1. La5CoPb3 [P63/mcm]: r2SCAN nearest neighbours (La–Co) 2.88 Å, nearest neighbours (La–Pb) 3.39 Å
2. Ca2Pd4Ga3Al [P-4m2]: r2SCAN mean Bader charge (Ca) 1.43 e, mean Bader charge (Pd) -1.20 e, mean Bader charge (Ga) 0.14 e, mean Bader charge (Al) 1.53 e
3. Y2Fe3Si5 [Ibam]: r2SCAN volume 15 Å³ per atom
4. Ba3ScAs3 [P21/c]: r2SCAN with spin–orbit coupling valence spin splitting 0.00 meV, valence spin splitting coefficient α 0.00 eV Å, conduction spin splitting 0.00 meV, conduction spin splitting coefficient α 0.00 eV Å
5. Li2MgSnS4 [I-4]: r2SCAN formation energy -1.2 eV per atom
6. BaYb2O4 [Pnma]: r2SCAN field gradient Vzz (Ba) -11.1 ×10²¹ V/m², field gradient's asymmetry (Ba) 0.62, quadrupole coupling size (Ba) 63.4 MHz, highest NQR line (Ba) 33.7 MHz
7. antiperovskite Fe3SnN: r2SCAN electrons per atom (filled shells, N 2p) 4.3, band centre from the Fermi level (filled shells, N 2p) -6.43 eV
8. Li5Hf2F13 [C2/m]: r2SCAN hole mass (along b) 1.5 m_e, hole mass (at 6° from [101]) 28 m_e, hole mass (at 14° from [10−1]) 44 m_e
9. V4O5(PO4)2 [P1]: r2SCAN+U nearest neighbours (P–O) 1.51 Å, nearest neighbours (V–O) 1.63 Å
10. K2BaZn2O4 [C2/m]: r2SCAN hole mass (along b) 2.7 m_e, hole mass (at 12° from the normal to the ab plane) 3.2 m_e, hole mass (at 12° from a) 7.2 m_e
11. Mo2(PO4)3 [P-1]: r2SCAN+U elastic constant (C11) 113 GPa, elastic constant (C12) 22.7 GPa, elastic constant (C13) 46.4 GPa, elastic constant (C22) 104 GPa, elastic constant (C23) 48.6 GPa, elastic constant (C33) 72.1 GPa
12. C19H17NO2 [P-1]: r2SCAN+rVV10 mean Bader basin volume (C) 9.3 Å³, mean Bader basin volume (H) 6.5 Å³, mean Bader basin volume (O) 18.4 Å³, mean Bader basin volume (N) 11.5 Å³
13. Rb3Ce(AsO4)2 [P-3m1]: r2SCAN+U magnetic moment 0.1 μB per atom
14. Sc4GeSe3 [I4/mmm]: r2SCAN mean Bader charge (Sc) 1.61 e, mean Bader charge (Ge) -1.94 e, mean Bader charge (Se) -1.50 e
15. C10H16N6O4S [P-1]: r2SCAN+rVV10 electrons per atom (filled shells, C 2p) 2.6, band centre from the valence band top (filled shells, C 2p) -4.82 eV, electrons per atom (filled shells, H 1s) 0.5, band centre from the valence band top (filled shells, H 1s) -6.35 eV, electrons per atom (filled shells, O 2p) 4.9, band centre from the valence band top (filled shells, O 2p) -3.55 eV
16. KHC5O4S2 [P21/c]: r2SCAN+rVV10 electron mass (along b) 1.4 m_e, electron mass (along a) 19 m_e
17. Ta6InSb [Pm-3]: r2SCAN plasma frequency 3.65 eV, rms Fermi velocity 2.59 ×10⁵ m/s, resistivity times mean free path 11.5 ×10⁻¹⁶ Ω m²
18. La3Rh2Al4 [C2/m]: r2SCAN mean Bader charge (La) 1.24 e, mean Bader charge (Rh) -2.49 e, mean Bader charge (Al) 0.31 e
19. LaPd4Cu [Cmmm]: r2SCAN elastic constant (C44) 34.9 GPa, elastic constant (C55) 52.2 GPa, elastic constant (C66) 36.3 GPa
20. NaInP2O7 [P21/c]: HSE06 calculated least direct gap 5.94 eV, calculated band gap with spin-orbit coupling 5.94 eV
21. Sn2AsP [Amm2]: r2SCAN band centre from the Fermi level (filled shells, As 4p) -3.52 eV, electrons per atom (filled shells, P 3p) 3.7, band centre from the Fermi level (filled shells, P 3p) -3.40 eV
22. Y4Sn2Ge [C2/m]: r2SCAN plasma frequency 2.14 eV, rms Fermi velocity 3.17 ×10⁵ m/s, resistivity times mean free path 40.1 ×10⁻¹⁶ Ω m², lowest plasma frequency 1.73 eV, highest plasma frequency 2.64 eV, resistivity times mean free path along best axis 30.1 ×10⁻¹⁶ Ω m²
23. bismuth manganite (BiMnO3) [Pnma]: r2SCAN+U magnetic moment 0.8 μB per atom; vs measured: BiMnO3 (monoclinic distorted perovskite, C2/c): saturation moment per atom = 0.72 μB (ceramic, 5 K, magnetometry)
24. FrNaF2 [P4/nmm]: HSE06 calculated least direct gap 7.15 eV, calculated band gap with spin-orbit coupling 6.62 eV, calculated least direct gap with spin-orbit coupling 6.78 eV
25. Nb5Si3B [P63/mcm]: r2SCAN absorption of a small sphere in water (400 to 700 nm) 13 μm²/μm³, absorption of a small sphere in water (700 to 1350 nm) 4.8 μm²/μm³
26. Sc12Ni6Si [Im-3]: r2SCAN plasma frequency 1.60 eV, rms Fermi velocity 1.20 ×10⁵ m/s, resistivity times mean free path 28.1 ×10⁻¹⁶ Ω m², spin polarisation of current 8 %
27. Ba2AgPaS5 [Cmc21]: r2SCAN+rVV10 mean Bader basin volume (Ag) 21.0 Å³, mean Bader basin volume (Ba) 26.4 Å³, mean Bader basin volume (Pa) 19.0 Å³, mean Bader basin volume (S) 28.9 Å³
28. NdNiIn [P-62m]: r2SCAN shear modulus 27.6 GPa, Young's modulus 74.7 GPa, Poisson ratio 0.35, density 8.23 g/cm³, hydrostatic bulk modulus 84.2 GPa, universal anisotropy index 1.5
29. BaLaAu10 [Pmmm]: r2SCAN states at Fermi level with spin-orbit coupling 0.45 per eV per atom
30. K2NaScBi2 [Ibam]: HSE06 calculated band gap 1.4 eV
31. Y4Zn5Ge6 [Cmc21]: r2SCAN mean Bader charge (Y) 1.67 e, mean Bader charge (Zn) 0.11 e, mean Bader charge (Ge) -1.20 e
32. Dy2Tl [Pmmn]: r2SCAN interband ε2 (0.5 eV) 41, interband ε2 (0.75 eV) 33, interband ε2 (1 eV) 29, interband ε2 (1.25 eV) 28, interband ε2 (1.5 eV) 27, interband ε2 (2 eV) 17